Simulation summary

compound, space group, system, measured, functional, remark, result
Ru7Al3, "C2/m, #12", -, -, PET-OMAD-S (machine-learned potential), without LO-TO splitting, top optical phonon 347 cm⁻¹
Nb2TaSiGe5, "C2, #5", -2.4% isotropic strain within the (001) plane, -, HSE, -, "density of states within about 0.2 eV of the Fermi level 0.314 states/eV per atom; energy relative to the unstrained cell 23.02 meV/atom; mean in-plane stress, positive in tension -10.37 GPa"
NbAuIn, P63/mmc, on the lattice of NbAuAl, -, PET-MAD-S 1.6 (machine-learned potential), -, bulk modulus 220 GPa
NiAgCu5, R3m, -, -, r²SCAN+rVV10, -, density of states within about 0.2 eV of the Fermi level 0.423 states/eV per atom
ordered Zr0.25Ti0.75O2, "Pm, #6", -1.2% strain applied along the [010] axis, -, WC, -, mean electron mass 3.93 electron masses
Mg2Hg2ZnTe5, R3m, -, -, HSE, -, computed smallest direct gap 0.914 eV
CdInPS, "R3m, #160", -, -, HSE, -, energy of formation -0.53 eV per atom
UIr3B2, "P6/mmm, #191", "[0001] axis strained by +1.5%, remaining dimensions unchanged", -, PBEsol+SOC, -, net moment 0.26 μB per atom
Fe5Co2Sn, I4/mmm, -, -, LDA, doubtful: it includes the strain energy of another functional's geometry, energy of formation 0.14 eV per atom
Ta2AlC, "P63/mmc, #194", under an applied pressure of 15 GPa, -, LDA, -, density of states within about 0.2 eV of the Fermi level 0.310 states/eV per atom
CsGaO2, "Fd-3m, #227", -, -, HSE, -, computed smallest direct gap 4.861 eV
ordered Zr0.5Ti0.5O2, "Pmmm, #47", -1.2% strain applied along the [010] axis, "unstrained Zr0.5Ti0.5O2 (alloy, Pbcn): band gap = 3.65 eV (diffuse reflectance at room temperature)", PBE0, -, computed smallest direct gap 4.190 eV